First-principles data

Crystal & Symmetry & Case & lab value & Functional & Remark & Result \\
\hline
La₄Co₃GeC₃ & Pm3̄n & - & - & r2SCAN & - & maximum local magnetic moment 1.46 μ_B; magnetisation μ_0M 0.00 T; absolute value of the spin polarization at E_F 0.00 %; ferromagnetic stabilization energy relative to the lowest competing magnetic order -107 meV per magnetic atom \\
Ba3BiIr2O9 & C2/c & - & - & HSE06 & - & calculated lowest direct bandgap 0.90 eV \\
PdHf₂O₆ & C2/c & - & - & r2SCAN & - & calculated electronic band gap 1.49 eV \\
tellurium disulfide (TeS₂) & P3₁ & treated as non-magnetic & - & r2SCAN+rVV10 & - & volume per atom 28.0 Å3/atom \\
Mo₃GeAs₄ & P4̄n2 & - & - & r2SCAN+rVV10 & - & net spin moment 0.00 μB per atom \\
thiospinel CuNi₂S₄ & - & - & - & r2SCAN & - & maximum local magnetic moment 0.51 μ_B; magnetisation μ_0M 0.11 T; absolute value of the spin polarization at E_F 91 %; ferromagnetic stabilization energy relative to the lowest competing magnetic order 17 meV per magnetic atom \\
Lu₂RuO₆ & Pbca & - & - & r2SCAN & - & ΔH_f -2.56 eV/atom \\
Y₂Zn₂Se₅ & Cm & - & - & r2SCAN+rVV10 & - & calculated electronic band gap 1.68 eV \\
InAl₄As₅ & I4̄m2 & - & - & r2SCAN+rVV10 & - & net spin moment 0.00 μB per atom \\
SiNBr & Pca2₁ & - & - & G0W0 with spin-orbit coupling & - & calculated electronic band gap 6.91 eV \\
Sc₃TiMnP₅ & R3̄m & - & - & r2SCAN+rVV10 & - & ΔH_f -1.38 eV/atom \\
SiTeO₅ & P2₁ & - & - & r2SCAN+rVV10 & - & energy above the lowest-energy combination of other phases 8 meV per atom \\
Lu₂CuNiO₅ & Pmc2₁ & - & - & r2SCAN+U & - & ρ 8.03 g/cm3; energy above the lowest-energy combination of other phases 211 meV per atom; total DOS at the Fermi energy 0.14 per eV per atom \\
Fe₆Be₆Al & R3̄m & - & - & r2SCAN & - & ΔH_f -0.13 eV/atom \\
Zn₃TeS₂ & Cc & - & - & r2SCAN & - & bulk modulus B_0 66 GPa \\
Th₂Mn₃Si & R3̄m & - & - & r2SCAN & - & ΔH_f -0.20 eV/atom \\
Mg₂TaO₄ & P3m1 & - & - & r2SCAN & - & net spin moment 0.00 μB per atom \\
BaYO(BO₃) & Ama2 & - & - & PET-MAD, harmonic, on a structure that the potential relaxed and DFT didn't & - & MLIP-predicted lowest ω_opt(Γ) (< 0 if imaginary) -35 cm^-1; highest Γ-point phonon frequency without LO-TO splitting (machine-learning potential) 1292 cm^-1; lowest phonon frequency at cell-doubling wavevectors from a machine-learning potential (negative if imaginary) -40 cm^-1; MLIP minimum phonon frequency ω_min (negative if imaginary, otherwise 0) -40 cm^-1; highest phonon frequency from a machine-learned interatomic potential 1334 cm^-1 \\
MnCoIrSi & F4̄3m & double counting: fixed, kelvin: 1200 & - & PBEsol+DMFT at 1200 K with a fixed double counting & - & magnetic-ion PDOS normalized to the total DOS at the poorer DMFT gap edge (0 when the gap is absent or determined by a wide band) 0.00 % \\
calcium nickel nitride (CaNiN) & P4₂/mmc & - & - & PBEsol & - & bulk modulus B_0 118 GPa \\
Rh3O5(OH) & Pmn21 & - & - & r2SCAN & the magnetic order is undecided & net spin moment 0.19 μB per atom \\
Mn5FeCo4 & P4/mmm & - & - & r2SCAN & - & modulus of rigidity 97 GPa; Young's modulus 244 GPa \\
CoI₂O₉ & P3̄c1 & - & - & r2SCAN+U & - & modulus of rigidity 103 GPa; Young's modulus 237 GPa \\
kesterite copper zinc silicon sulfide & - & - & Cu2ZnSiS4 (Pmn21): volume 18.26 Å³/atom (296 K, diffraction) & r2SCAN & - & volume per atom 17.9 Å3/atom \\
MnSi₂P₄ & Cm & - & - & r2SCAN & - & ΔH_f -0.20 eV/atom \\
FeScO3 & P63cm & - & - & a test of r2SCAN+U's magnetic order (no splitting calculated) & not an altermagnet, but too close in energy to one to be ranked & mean AM spin splitting at the HSE06 level 0.000 eV \\
YIrWO₆ & P2₁/c & treated as non-magnetic & - & r2SCAN & - & volume per atom 12.4 Å3/atom \\
DyV₂O₄ & Fddd & - & - & r2SCAN+U & - & volume per atom 11.2 Å3/atom \\
SrCoN & Pbcm & - & - & PBEsol & the magnetic order is undecided & net spin moment 0.00 μB per atom \\
HfSb & P213 & (210) surface & - & r2SCAN & - & vacuum work function 4.08 eV \\
CoPd₂F₆ & P4₂/mnm & - & - & r2SCAN+U & - & maximal altermagnetic spin-splitting energy 0.20 eV; average altermagnetic (AM) splitting of opposite-spin bands 0.036 eV; energy of the lowest non-altermagnetic order relative to the lowest altermagnetic order 10.6 meV per magnetic atom \\
CaFeSi & P6̄m2 & - & - & r2SCAN & - & modulus of rigidity 28 GPa; Young's modulus 72 GPa \\